First-principles data

crystal & space group & system & functional & remark & result & lab value \\
\hline
La2SiO5 & P21/c & In substituting for Si, 1 in 4 & RPBE & - & total spin moment m_s of the cell 1 μ_B; maximum local spin moment 0.337 μ_B & - \\
iron pyrite (FeS2) & - & (001) facet, 7.9 Å thick film & DFT-LDA & doubtful & average nearest-neighbor distance 2.133 Å; extent of the slab's atomic coordinates along the surface normal 6.456 Å; min. internuclear distance 2.092 Å & - \\
MoSTe & - & sheet & r2SCAN+rVV10 & - & average in-plane Young's modulus of the sheet 108.5 N/m & - \\
WC-type tantalum nitride & - & - & MACE-MPA-0 (machine-learned potential) & - & cell volume per atom 10.9 Å^3/atom & volume = 10.78 Å³/atom (diffraction) \\